{"formula": "NbPtGe(010) surface", "sg": "P2₁/m, monoclinic", "case": "5.8 Å slab", "xc": "HSE", "calculated band gap [eV]": 0.00, "measured": "bulk NbPtGe (Pnma): band gap 0 eV (metallic, no gap)"}
{"formula": "MgCu₂Zn₄(100) surface", "sg": "I4/mmm, tetragonal", "case": "9.5 Å slab", "xc": "r2SCAN+D4", "calculated band gap [eV]": 0.00}